Q: What does LDA give for a freestanding sheet of Ge3SSeTe (space group P3m1, #156) (2L) (remark: doubtful)?
A: The electron work function is 5.87 eV.

Task: estimate the RPBE result for the (111) surface of FeSi2 (space group Fm-3m) (12.4 Å film).
Answer: electron work function 4.90 eV
As measured, FeSi2 (Cmce) has a work function of 4.7 eV (film, ultraviolet photoelectron spectroscopy).

Task: estimate the HSE06 result for a (0001)-oriented C40 tungsten disilicide surface (11.0 Å slab).
Answer: electron work function 4.39 eV
As measured, WSi2 (I4/mmm) has a work function of 4.62 eV.

Q: What does PBE+D3(BJ) give for a freestanding sheet of SbAsP2 (space group P1, #1) (2L)?
A: The cleavage energy is 0.71 J m⁻².

Task: estimate the PBE result for a (110)-oriented ordered Hf0.5Zr0.5N surface (space group P4/mmm, #123) (11.3 Å slab) (remark: doubtful: it includes the strain energy of another functional's geometry).
Answer: specific surface energy 1.44 J m⁻²

Q: What does PBEsol give for a neutral Ta vacancy in TaWMo2N4 (space group P3m1) (32-atom cell, from the pure elements)?
A: The formation energy E_f is 0.78 eV.

Task: estimate the PBEsol result for rock-salt rubidium bromide (space group Fm-3m, #225).
Answer: a 6.843 Å, crystal density 3.429 g/cm3, average nearest-neighbour interatomic distance 3.421 Å and shortest nearest-neighbor distance 3.421 Å
Experiment gives RbBr (Fm-3m) a = 6.87 Å (NaCl structure) and a density of 3.35 g/cm³ (cubic, 298 K).

Task: estimate the PBEsol result for Zr4CN (space group Cmmm, #65).
Answer: mean atomic volume 16.2 Å3/atom

Q: What does PBEsol give for a (001)-oriented monoclinic aluminum niobate surface (12.3 Å slab)?
A: The average nearest-neighbour interatomic distance is 1.864 Å, the film thickness (nucleus to nucleus) is 10.77 Å and the shortest nearest-neighbor distance is 1.790 Å.

Task: estimate the PET-OMAD-S (machine-learned potential) result for Nb4CN4 (space group I4/m, #87).
Answer: B0 261 GPa

Task: estimate the LDA result for a vanadium atom occupying a tungsten lattice site in WMoS2Te2 (space group P3m1, #156) (on 1 of 4 sublattice sites) (remark: doubtful: it includes the strain energy of another functional's geometry).
Answer: substitutional energy -0.78 eV

Q: What does WC give for the neutral point defect Vac_{Se} in ordered Cd0.5Zn0.5Se (space group P-4m2, #115) ((001) biaxial strain ε = +3%, 32-atom cell, relative to the pure elements) (remark: doubtful: it includes the strain energy of another functional's geometry)?
A: The formation energy E_f is 2.93 eV.

Q: What does MACE-MPA-0 (machine-learned potential) give for the neutral point defect Te_{Zn} in Cd3ZnSeTe3 (space group R3m, #160) (32-atom host supercell, chemical potentials taken from the elemental phases)?
A: The formation energy E_f is 2.02 eV.

Q: What does RPBE give for a (0001)-oriented C40 niobium disilicide surface (space group P6222, #180) (11.0 Å slab) (remark: doubtful: it includes the strain energy of another functional's geometry)?
A: The specific surface energy is 2.11 J m⁻².

Task: estimate the HSE06 result for a (010)-oriented MgZn2O3 surface (space group Imm2, #44) (9.8 Å slab).
Answer: valence band maximum below the vacuum level 7.11 eV

Task: estimate the PBE+D3(BJ) result for a freestanding sheet of TaMoS4 (space group Cm, #8) (thickness 1 layer).
Answer: average nearest-neighbour interatomic distance 2.426 Å, thickness t measured between outermost atomic centres 3.131 Å, a 3.246 Å and cell parameter along the b axis 5.626 Å

Q: What does PBE give for a neutral O interstitial in BaSrTi2O6 (space group Amm2) (30-atom cell, from the pure elements)?
A: The formation energy E_f is 1.63 eV.

Task: estimate the LDA (VWN) result for a freestanding sheet of ordered Zr0.5Ti0.5Se2 (space group P2/m, #10) (3L) (remark: doubtful).
Answer: density of states N(E) averaged over approximately EF ± 0.2 eV 0.196 states/eV per atom

Task: estimate the r2SCAN+rVV10 result for Cu5NiSn2 (space group Pmm2, #25).
Answer: density of states N(E) averaged over approximately EF ± 0.4 eV 0.352 states/eV per atom

Task: estimate the PBE+D3(BJ) result for a freestanding sheet of NbSnS2Se2 (space group P2/m, #10) (thickness 1 layer).
Answer: cleavage energy 0.44 J m⁻²

Task: estimate the MACE-MPA-0 (machine-learned potential) result for Ba2ZrSnO6 (space group P4/mmm, #123).
Answer: mean atomic volume 15.0 Å3/atom

Task: estimate the LDA result for a (10-10)-oriented ordered Ge0.75Si0.25 surface (space group P63mc, #186) (d_slab = 10.4 Å, hydrogen termination).
Answer: computed direct gap Eg,dir 0.721 eV

Q: What does AM05 give for the point defect Cl_{O} (site 4 of 4) in Re3MoO12 (space group P4/mmm, #123) (on 1 of 24 sublattice sites)?
A: The density of states N(E) averaged over approximately EF ± 0.4 eV is 0.244 states/eV per atom.

Task: estimate the r²SCAN result for Ni3Sn3Bi (space group Cm, #8).
Answer: formation energy -0.10 eV atom⁻¹

Task: estimate the r2SCAN+rVV10 result for the (010) surface of WMoSi4 (space group Cmmm) (3.9 Å film).
Answer: density of states N(E) averaged over approximately EF ± 0.2 eV 1.051 states/eV per atom

Q: What does PBE+D3(BJ) give for a sheet of NbS2 (space group R-3m) (3 layers)?
A: The average nearest-neighbour interatomic distance is 2.468 Å, the thickness t measured between outermost atomic centres is 15.02 Å and the mean interlayer spacing ⟨d⟩ is 5.954 Å.

Q: What does r²SCAN give for the point defect Se_{Sb} (next to 4 Al) in GaAl2Sb3 (space group I-4m2, #119) (on 1 of 15 sublattice sites)?
A: The substitutional energy is 0.12 eV.

Task: estimate the RPBE result for the (11-20) surface of Hg2SSe (space group P3m1) (4.3 Å film).
Answer: CBM depth below vacuum 3.64 eV

Task: estimate the MACE-MPA-0 (machine-learned potential) result for TiAlO3 (space group R3c, #161).
Answer: mean atomic volume 9.6 Å3/atom

Task: estimate the PBEsol result for the (100) surface of Ta2Si (space group I4/mcm) (9.2 Å film).
Answer: specific surface energy 3.39 J m⁻²

Q: What does PBEsol give for Pd substituting for Rh in RhCo3 (space group P-6m2) (25% Pd)?
A: The a is 2.555 Å, the c-axis length is 8.086 Å, the average of the 12 shortest interatomic distances from the doping site is 2.573 Å and the lattice volume change on a per-atom basis is 0.379 %.

Q: What does PBEsol give for LaPtGe (space group I41md, #109)?
A: The mean atomic volume is 22.4 Å3/atom.